* GeSi2O6 (space group C2, No. 5): r²SCAN (remark: without LO-TO splitting) highest Γ-point phonon frequency 1116 cm⁻¹
* MgInGaO4 (space group R3m): r²SCANh (remark: without LO-TO splitting) highest Γ-point phonon frequency 682 cm⁻¹
* chalcopyrite silver gallium selenide: r²SCANh (remark: without LO-TO splitting) highest Γ-point phonon frequency 245 cm⁻¹; vs measured: highest zone-centre phonon = 252.1 cm⁻¹ (polarised infrared spectroscopy)
* Mg2NiNb2O8 (space group C2/c): r²SCAN+U (remark: without LO-TO splitting) highest Γ-point phonon frequency 860 cm⁻¹
* TiO2-II (space group Pbcn): r²SCANh (remark: without LO-TO splitting) highest Γ-point phonon frequency 840 cm⁻¹; vs measured: TiO2 (rutile, P42/mnm): highest zone-centre phonon = 24.78 THz (B2g mode, Raman scattering)
* barium indate (Ba2In2O5) (space group Ima2, No. 46): r²SCAN (remark: without LO-TO splitting) highest Γ-point phonon frequency 643 cm⁻¹
* silver bismuth oxide (Ag2BiO3) (space group Pnn2, No. 34): r²SCAN (remark: without LO-TO splitting) highest Γ-point phonon frequency 508 cm⁻¹
* CaMgF4 (space group Cmc21): r²SCAN+rVV10 (remark: without LO-TO splitting) highest Γ-point phonon frequency 609 cm⁻¹
* rubidium vanadium oxide (Rb2VO3) (space group Cmce, No. 64): r²SCAN+U (remark: without LO-TO splitting) highest Γ-point phonon frequency 822 cm⁻¹
* scandium gallium oxide (ScGaO3) (space group P63cm, No. 185): HSE06 (remark: without LO-TO splitting) highest Γ-point phonon frequency 724 cm⁻¹
* barium aluminum arsenide (Ba3Al2As4) (space group Pnma, No. 62): HSEsol (remark: without LO-TO splitting) highest Γ-point phonon frequency 382 cm⁻¹
* zinc molybdenum oxide (Zn3Mo2O9) (space group P21/m, No. 11): r²SCANh (remark: without LO-TO splitting) highest Γ-point phonon frequency 998 cm⁻¹
* cesium telluride (Cs2Te2) (space group Pbam, No. 55): HSEsol (remark: without LO-TO splitting) highest Γ-point phonon frequency 184 cm⁻¹
* Hf2TiO6 (space group Pbcn): r²SCANh (remark: without LO-TO splitting) highest Γ-point phonon frequency 835 cm⁻¹
* manganese orthotitanate (Mn2TiO4) (space group Imma, No. 74): r²SCAN+U (remark: without LO-TO splitting) highest Γ-point phonon frequency 654 cm⁻¹
* chekhovichite (Bi2Te2O5(TeO3)2): HSE06 (remark: without LO-TO splitting) highest Γ-point phonon frequency 800 cm⁻¹
* Gd2Mo3O12 (space group P-421m): r²SCAN (remark: without LO-TO splitting) highest Γ-point phonon frequency 991 cm⁻¹
* barium zirconium oxide (Ba3Zr2O7) (space group I4/mmm, No. 139): r²SCAN (remark: without LO-TO splitting) highest Γ-point phonon frequency 660 cm⁻¹
* scheelite-type lithium gadolinium molybdate (space group I-4, No. 82): r²SCAN+U (remark: without LO-TO splitting) highest Γ-point phonon frequency 897 cm⁻¹
* Zn2InSbO6 (space group R3, No. 146): r²SCAN (remark: without LO-TO splitting) highest Γ-point phonon frequency 701 cm⁻¹
* MgSiAsP (space group I212121, No. 24): r²SCAN+rVV10 (remark: without LO-TO splitting) highest Γ-point phonon frequency 469 cm⁻¹
* Ga2Se5 (space group C2/m): r²SCAN+D4 (remark: without LO-TO splitting) highest Γ-point phonon frequency 311 cm⁻¹
* magnesium scandium sulfide (MgSc2S4) (space group Fd-3m, No. 227): r²SCAN (remark: without LO-TO splitting) highest Γ-point phonon frequency 363 cm⁻¹
* Al2Ge2O7 (space group C2/c, No. 15): r²SCANh (remark: without LO-TO splitting) highest Γ-point phonon frequency 997 cm⁻¹
* CuAu-ordered In0.5Ga0.5Sb: HSEsol (remark: without LO-TO splitting) highest Γ-point phonon frequency 214 cm⁻¹
* zirconium vanadium oxide (ZrVO4) (space group P2/c, No. 13): r²SCAN+U (remark: without LO-TO splitting) highest Γ-point phonon frequency 780 cm⁻¹
* Ba2Ti6O11N2 (space group Cm, No. 8): r²SCANh (remark: without LO-TO splitting) highest Γ-point phonon frequency 880 cm⁻¹
* ZnAlON (space group Pca21, No. 29): r²SCANh (remark: without LO-TO splitting) highest Γ-point phonon frequency 772 cm⁻¹
* AsSe2 (space group C2): r²SCANh (remark: without LO-TO splitting) highest Γ-point phonon frequency 289 cm⁻¹
* gamma-bismuth stannate: r²SCANh (remark: without LO-TO splitting) highest Γ-point phonon frequency 730 cm⁻¹
* scandium molybdenum oxide (Sc2MoO6) (space group P42/mnm, No. 136): r²SCANh (remark: without LO-TO splitting) highest Γ-point phonon frequency 852 cm⁻¹
* calcium orthogermanate (Ca2GeO4) (space group Pnma, No. 62): PBE0 (remark: without LO-TO splitting) highest Γ-point phonon frequency 762 cm⁻¹